Crystal & Symmetry & System & Functional & Result & experiment \\
\hline
orthorhombic-I zirconia & - & -0.8% (001) biaxial strain & HSE06 & calculated minimum vertical band gap 5.545 eV & unstrained ZrO2 (monoclinic, P21/c): smallest direct gap = 5.3 eV (electron energy loss spectroscopy) \\
Co$_{4}$LaB & P6/mmm & treated as non-magnetic & HSE06 & calculated energy band gap 0.00 eV & - \\
MnRhNiZn & Pmmm & - & PBEsol & mass density 9.369 g/cm^3; average nearest-neighbour interatomic distance 2.530 Å; cell length a 3.055 Å; b-axis length 4.033 Å; unit-cell parameter c 4.055 Å; mean distance between the zinc site and the 12 closest atoms 2.643 Å & - \\
TaSe$_{5}$ & Cmcm & - & vdW-DF-cx & calculated energy band gap 0.00 eV & - \\
CrNbHfN$_{3}$ & C2/c & - & PET-OMat-S (machine-learned potential) & cell volume per atom 10.6 Å³ per atom & - \\
Co$_{7}$Cu & P$\bar{6}$m2 & - & BEEF-vdW & magnetic moment 1.42 μ_B/atom & - \\
Ni$_{3}$Co$_{4}$Fe$_{3}$ & P3m1 & - & HSEsol & magnetic moment 1.89 μ_B/atom & - \\
TiVIr6 & P-6m2 & at 20 GPa & PBEsol & cell volume per atom 13.1 Å³ per atom & - \\